First-principles data

With HSE06, of the electrons alone, at long wavelengths, we obtain for strontium orthogermanate (Sr2GeO4) (Pna21) a birefringence magnitude of 0.015 and a refractive index (RI) of 1.760.
Calculations on a (1 0 2)-oriented MgMnPF surface (P4/nmm) with r2SCAN (remark: perhaps lowered by a distortion) yield a surface energy per unit area of 0.65 J/m^2.
Calculations on Mn3GeC (Pm-3m) with r2SCAN yield a volume per atom of 10.7 A^3/atom. Measurements on Mn3GeC (I4/mcm) find a volume of 11.68 Å³/atom (diffraction).
Calculations on Sc6O (P-31m) with r2SCAN+rVV10 yield a formation energy of -0.92 eV per atom.
With r2SCAN, we obtain for a (1 1 2)-oriented Co5B2P surface (I4/mcm) a surface energy per unit area of 1.95 J/m^2.
Calculations on ytterbium orthochromite (YbCrO3) (Pnma) with r2SCAN+U yield a computed VBM–CBM gap of 0.17 eV.
With r2SCAN, we obtain for CaAu4Ge2 (Cmmm) a transport spin polarization (negative if minority spins dominate) of 0.00 %, a minimum plasma frequency over all directions of 5.58 eV, a largest principal value of the plasma frequency tensor of 6.36 eV, a bulk resistivity times mean free path, ρ0λ of 12.5 10⁻¹⁶ Ω m², a resistivity–mean free path product along the most favorable axis of 11.8 10⁻¹⁶ Ω m² and a worst-axis ρλ product of 14.1 10⁻¹⁶ Ω m².
With Boltzmann equation in r2SCAN, we obtain for Cd3Se2S (Cc) a lattice thermal conductivity (κxx + κyy + κzz)/3 at 300 K (r2SCAN, BTE) of 6.70 W/(m K), a lowest principal lattice thermal conductivity at 300 K from the phonon Boltzmann equation with r2SCAN force constants of 6.29 W/(m K), a κL anisotropy (max/min) at 300 K from the r²SCAN phonon BTE of 1.12 and an average phonon linewidth-to-frequency ratio at 300 K from the Boltzmann transport equation with r2SCAN of 2.54 %.